According to GGA-PBE, Fe2Co3Ni [Cm] (+2.25% biaxial strain in the (100) plane) (remark: doubtful) has an energy relative to the unstrained cell of 10.17 meV/atom.
At the PBE+rVV10L level, monoclinic NbFeSe4 [Cm] (under biaxial strain of +0.5% in the (100) plane) shows a density of states at the Fermi level of 0.326 states/eV per atom.
According to GGA-PBEsol, ZrSiO4 [Cmmm] (at 5 GPa) has an electron effective mass of 0.59 m_e.
At the GFN1-xTB (tight binding) level, trigonal W2SSe3 [P3m1] shows an energy relative to the P-3m1 order with 20% unlike pairs of -2.893 meV/atom.
According to GGA-PBEsol, Zn7S4Se3 [R3m] (-2.4% biaxial strain in the (0001) plane) has a strain normal to the (0001) plane of 1.628 %.
At the r2SCAN+rVV10 level, trigonal CrMoW2N4 [P-3m1] (uniaxial strain ε = -2% along [0001]) (remark: doubtful) shows a computed band gap of 0.0 eV.
According to LDA, SnSi3Se8 [P-4] has a formation energy of -0.4 eV/atom.
At the PBE+U level, monoclinic Cr4Y2Ca6O15 [C2] shows a volume of 14 Å³/atom.
At the GGA-PBE level, trigonal Ru2Mo2CP3 [P3m1] (under biaxial strain of +1.5% in the (0001) plane) shows a computed band gap of 0.0 eV.
At the r²SCAN level, monoclinic V2TiZrN4 [P2/m] (under biaxial strain of +2.4% in the (001) plane) (remark: doubtful) shows a density of states within about 0.2 eV of the Fermi level of 0.562 states/eV per atom, an energy relative to the unstrained cell of 17.51 meV/atom and a mean in-plane stress, positive in tension of 11.96 GPa.
At the RPBE level, rhombohedral SnCo3PtS2 [R-3m] (remark: doubtful) shows a density of states within about 0.2 eV of the Fermi level of 0.797 states/eV per atom and a spin polarisation near the Fermi level of -22.05 %.
When V (Im-3m) is measured, the volume is 13.78 Å³/atom (diffraction). According to MACE-MPA-0 (machine-learned potential), bcc V has a volume of 13 Å³/atom.
At the GGA-PBE level, hexagonal Hf5Sc [P-62m] shows a formation energy of 0.0 eV/atom.
According to rev-vdW-DF2, orthorhombic MoWSTe3 [Pmc21] (under biaxial strain of +2% in the (001) plane) has a computed band gap of 0.5 eV.
According to GGA-PBE, Na2ClBr [R-3m] (remark: without LO-TO splitting) has a highest zone-center phonon of 196 cm-1.
According to PBEsol+D3(BJ), NaBaIn2GaP4 [P-42m] (remark: doubtful) has a density of states within about 0.2 eV of the Fermi level of 0.054 states/eV per atom.
At the MACE-MPA-0 (machine-learned potential) level, tetragonal MoCrO6 [P4mm] shows a lowest optical phonon at the zone centre (negative if imaginary) of -215.0 cm⁻¹.
According to PBE+U, hexagonal Cd9Ni2Eu [P6/mmm] has a largest spin moment on one atom of 6.750 μB.
According to r²SCAN, rhombohedral GaMn3Li2O8 [R-3m] (pressure: 4 GPa) has a volume of 9 Å³/atom.
At the GGA-PBE level, orthorhombic AlScTe2H2 [Pmm2] (pressure: 4 GPa) shows a density of states within about 0.2 eV of the Fermi level of 0.200 states/eV per atom.
According to r2SCAN+rVV10, monoclinic VMo3Se4Te4 [Cm] (uniaxial strain ε = -0.5% along [100]) has a longest distance from Se to its first shell of neighbours of 2.542 Å and a mean transverse strain of 0.045 %.
At the PET-MAD-S 1.6 (machine-learned potential) level, tetragonal MoTiLi2O6 [P4/mmm] (pressure: 10 GPa) shows a volume of 11 Å³/atom.
Experiment gives BN (hexagonal (h-BN), P63/mmc) a smallest direct gap of 6.4 eV (film, 300 K, photocurrent spectroscopy). According to GW (G0W0@PBE), h-BN (uniaxial strain ε = -1% along [11-20]) has a computed smallest direct gap of 5.185 eV.
Measurements on GaAs (F-43m) find a Knoop hardness of 750 kgf/mm² (300 K), a longitudinal speed of sound of 5.09 km/s (298 K), a transverse speed of sound of 3.35 km/s (300 K) and a Debye temperature of 344 K (cubic). According to GFN1-xTB (tight binding), zinc-blende GaAs [F-43m] has a Vickers hardness (empirical estimate) of 4.388 GPa, a longitudinal speed of sound in a polycrystal of 4.360 km/s, a transverse speed of sound in a polycrystal of 2.414 km/s and an elastic Debye temperature of 277.3 K.
According to PET-OMat-S+D3(BJ) (machine-learned potential), hexagonal ReSrH9 [P63/mmc] has a volume of 9 Å³/atom.
At the r²SCAN level, CoCu3Al5 [P2/m] (at 6 GPa) shows a magnetic moment of 0.2 μB/atom.
At the GGA-PBE level, monoclinic Al3In2P2As3 [Cm] shows a lattice constant a of 13.62 Å, a lattice constant b of 4.109 Å, a lattice constant c of 10.09 Å, a density of 4.039 g/cm³, a mean distance to the nearest neighbour of 2.452 Å and a β of the conventional cell of 119.6 °.
According to r²SCAN, orthorhombic IrVSi2 [Pmc21] (under biaxial strain of -1% in the (001) plane) has a lattice constant a of 3.847 Å, a lattice constant b of 4.494 Å, a lattice constant c of 6.152 Å, a density of 9.346 g/cm³, a mean distance to the nearest neighbour of 2.329 Å and a shortest distance from Si to its first shell of neighbours of 2.327 Å.
According to HSE, hexagonal SnWS4 [P-6m2] (remark: doubtful: the step to a band edge, which was taken from another method's bands, may not hold here) has a computed smallest direct gap of 1.717 eV.
According to GGA-PBE, AlH3 [R-3c] (at 4.5 GPa) has a change in volume of -11.33 %.
At the GGA-PBE level, cubic RhMn3N [Pm-3m] (pressure: 3 GPa) (remark: without LO-TO splitting) shows a highest zone-center phonon of 572 cm-1.
As measured, ZrO2 (P42/nmc) has a = 3.599, c = 5.159 Å (powder X-ray diffraction) and a density of 6.1 g/cm³ (tetragonal). According to GGA-PBE, tetragonal ZrO2 has a lattice constant a of 3.611 Å, a lattice constant c of 5.266 Å, a density of 5.960 g/cm³, a mean distance to the nearest neighbour of 2.072 Å, a shortest distance from O to its first shell of neighbours of 2.072 Å and a longest distance from O to its first shell of neighbours of 2.072 Å.